DFT results

When rutile NiF2 is calculated with PBE+U, the maximum local spin moment is 1.810 μ_B. Experiment gives it an ordered moment of 2 μB (rutile, for Ni).
When BiMnSe3 (space group C2/m) is calculated with r2SCAN+rVV10, the maximum local spin moment is 3.300 μ_B.
When pyrochlore Tl2Mn2O7 is calculated with r²SCAN, the maximum local spin moment is 2.970 μ_B. In experiments on Tl2Mn2O7 (Fd-3m), the ordered moment is 2.5 μB (polycrystal, for Mn, 50 K, neutron powder diffraction).
When AgCrTe2 (space group R3m) (+3% biaxial strain in the (0001) plane, other dimensions held) is calculated with LDA (VWN), the maximum local spin moment is 3.153 μ_B.
When LiAlVO4 (space group Imma) is calculated with PBE+U, the maximum local spin moment is 0.980 μ_B.
We ran HSEsol on Na3GdBr6 (space group R3, No. 146) ([0001] axis strained uniaxially by +1.5%) and found that its maximum local spin moment is 6.870 μ_B.
We ran vdW-DF-cx on Co3PO4F3 (space group R3) and found that its maximum local spin moment is 2.632 μ_B.
When Mg15La6Mn8C (space group Fm-3m) is calculated with GGA-PBE, the maximum local spin moment is 3.960 μ_B.
When α-FeSO4 (space group Cmcm, No. 63) ([100] axis strained uniaxially by -2.4%) is calculated with GGA-PBE, the maximum local spin moment is 3.351 μ_B, the strain energy Es is 2.068 meV atom⁻¹ and the tension-positive uniaxial stress is -2.517 GPa. Experimentally, unstrained FeSO4 (orthorhombic, Cmcm) has an ordered moment of 4.1 μB (for Fe, 4.2 K).
When LiCr3O8 (space group Pnnm) (+2% uniaxial strain along [001]) is calculated with r2SCAN+rVV10 (remark: not the ground state), the maximum local spin moment is 2.304 μ_B.
We ran HSE on MnCl2 (space group C2/m, No. 12) ([100] axis strained uniaxially by +2%) and found that its maximum local spin moment is 4.554 μ_B.
We ran vdW-DF2 on VW2NbS8 (space group P3m1, No. 156) (ε_biax = +0.75% in the (0001) plane) and found that its maximum local spin moment is 0.859 μ_B.
We ran LDA on HgMnTe2 (space group P-4m2, No. 115) (ε_biax = -1.5% in the (001) plane) and found that its maximum local spin moment is 3.897 μ_B, its strain energy Es is 1.753 meV atom⁻¹ and its average in-plane stress (σxx + σyy)/2 (tensile > 0) is -0.610 GPa.
We ran PBE+U on colquiriite-type LiCaVF6 (space group P-31c, No. 163) and found that its maximum local spin moment is 1.890 μ_B.
When Bi2FeScO6 (space group R3, No. 146) (lattice fixed to that of Bi2FeAlO6) is calculated with LDA+U, the maximum local spin moment is 4.100 μ_B.
When double perovskite Ca2FeOsO6 is calculated with r²SCAN, the maximum local spin moment is 4.020 μ_B.